formula & space group & system & experiment & method & remark & electron affinity χ [eV] \\
\hline
zinc blende aluminum phosphide & - & (1 1 0) surface, d$_{slab}$ = 9.7 Å & - & PBE+D3(BJ) & - & 4.58 \\
Pb$_3$I$_5$Cl & - & two-dimensional crystal & - & HSEsol & doubtful & 3.70 \\
wurtzite SiGe & - & (10-10) surface, 10.2 Å slab, dangling bonds saturated with H & - & optB88-vdW & - & 3.70 \\
lead(II) oxide & - & two-dimensional crystal & - & PBEsol & - & 2.16 \\
rhombohedral GaInO$_3$ & R-3, rhombohedral & (0001) surface, d$_{slab}$ = 9.4 Å & - & PBEsol & - & 4.51 \\
B1 lead sulfide & - & (0 0 1) surface, d$_{slab}$ = 12.0 Å & PbS (Fm-3m): electron affinity = 4.6 eV (300 K) & PBE & - & 3.17 \\
triclinic lead oxalate & P-1, triclinic & two-dimensional crystal, layer count 2 & - & LDA & - & 3.06 \\
chalcopyrite beryllium silicon nitride & I-42d, tetragonal & (1 1 0) surface, d$_{slab}$ = 10.1 Å & - & rSCAN & - & 3.54 \\
hexagonal MoSeTe & P6$_3$mc, hexagonal & two-dimensional crystal, 1 monolayer & - & vdW-DF-C09 & doubtful & 3.46 \\
rock-salt NaCl & Fm-3m & (001) surface, 8.4 Å film & NaCl (Fm-3m): electron affinity = 0.8 eV (published photoelectric threshold minus luminescence-excitation gap) & r2SCAN & - & 1.09 \\
trigonal AlBN$_2$ & P3m1, trigonal & (11-20) surface, d$_{slab}$ = 5.7 Å & - & r2SCAN & - & 2.41 \\
SnGe$_3$N$_2$Br$_2$ & - & two-dimensional crystal & - & PBE & doubtful & 4.51 \\